At the r2SCAN+rVV10 level, C2H6N2O in P21/c shows a V/N of 7.7 Å^3/atom. In the lab, it shows a volume of 8.20 Å³/atom (100 K, diffraction).
At the DFT (r2SCAN) level, Co2Zn in I4/mmm, no. 139 shows a spectral width of the indefinite-permittivity range of 0.00 eV and an average interband ε₂ between 800 and 2500 nm of 26.
At the r2SCAN+rVV10 level, scandium(III) telluride (Sc2Te3) in Fddd, no. 70 shows a valence-band separation Ev1 − Ev2 of 0.00 eV.
At the DFT (r2SCAN) level, Ca8Cu2In in C2/m, no. 12 shows an average Bader charge of Ca of 1.12 e, an average Bader charge of Cu of -3.00 e and an average Bader charge of In of -2.99 e.
According to DFT (r2SCAN), GdRh2Si2 in I4/mmm, no. 139 has an interband part of Im ε(ω) at a photon energy of 3 eV of 11 and an interband part of Im ε(ω) at a photon energy of 5 eV of 7.1.
According to DFT (r2SCAN), Pd8B2As in C2/m, no. 12 has a Drude plasma energy ħΩ_p of 4.41 eV, a square root of the mean-square Fermi velocity of 5.09 ×10⁵ m/s, a λ × ρ0 of 13.5 ×10⁻¹⁶ Ω m², a minimum plasma frequency of 3.73 eV, a Drude plasma energy (maximum over directions) of 4.98 eV and an electrical resistivity times electron mean free path (ρ·λ) for transport along the best axis of 10.6 ×10⁻¹⁶ Ω m².
According to DFT (r2SCAN), Cu3Cr4Te8 in Imm2, no. 44 has a V/N of 24.3 Å^3/atom.
At the DFT (r2SCAN) level, Ta4MnNi in I422, no. 97 shows a V/N of 15.8 Å^3/atom.
According to DFT (r2SCAN), CuAgZn in Imm2, no. 44 has a heat of formation of -0.01 eV per atom.
At the DFT (r2SCAN) level, Na8CmO6 in P-1, no. 2 shows a number of electrons in occupied 6d states per curium atom of 1.5, a centroid of the occupied Cm 6d PDOS (VBM set to zero) of -2.63 eV, a number of electrons in occupied 5f states per curium atom of 6.9, a centroid of the occupied Cm 5f PDOS (VBM set to zero) of -1.83 eV, a n(O 2p) per atom summed over filled states of 5.2 and an occupied O 2p band center relative to the valence band maximum of -1.79 eV.
According to DFT (r2SCAN), Mg3Pd2Ag2 in C2/m, no. 12 has a resistivity × MFP, worst axis of 13.7 ×10⁻¹⁶ Ω m².
According to r2SCAN+U, MgTi2O4 in Imma, no. 74 has an energy above the convex hull of 60 meV per atom and a density of 3.94 g/cc. Experimentally, MgTi2O4 (spinel, Fd-3m) has a density of 4.05 g/cm³ (pycnometry).